First-principles data

Ag1 Rb1 Se1 (space group No. 63) by r2SCAN+rVV10 → magnetization M 0.00 μB/atom
CsAuBr2 (space group C2/c) by r2SCAN+rVV10 → volumetric mass density 5.59 g/cm3, cohesive energy 2.99 eV/atom
Pt2 Si1 Y1 (space group No. 63) by GGA-PBE → magnetization M 0.00 μB/atom
sodium carbide (Na2C2) (space group No. 136) by r²SCAN → E_form 0.17 eV/atom [experimental value: Na2C2 (I41/acd): formation enthalpy 17.2 kJ/mol]
potassium hexafluoroarsenate (KAsF6) (space group No. 166) by r2SCAN0 → mean atomic volume 13.9 Å³/atom [experimental value: volume 14.11 Å³/atom (diffraction)]
spinel manganese ferrite (space group No. 227) by r²SCAN → volumetric mass density 5.06 g/cm3, decomposition energy (negative if stable) 1 meV/atom, cohesive energy 5.21 eV/atom, D(E_F) 0.03 per eV per atom [experimental value: density 5 g/cm³ (spinel, 293 K)]
manganese(III) arsenate (MnAsO4) (space group No. 14) by r²SCAN → volumetric mass density 5.47 g/cm3, cohesive energy 4.52 eV/atom
K2 S4 Tl1 V1 (space group No. 121), start: HSE06 by GW (G0W0 from HSE06) → calculated E_g 3.14 eV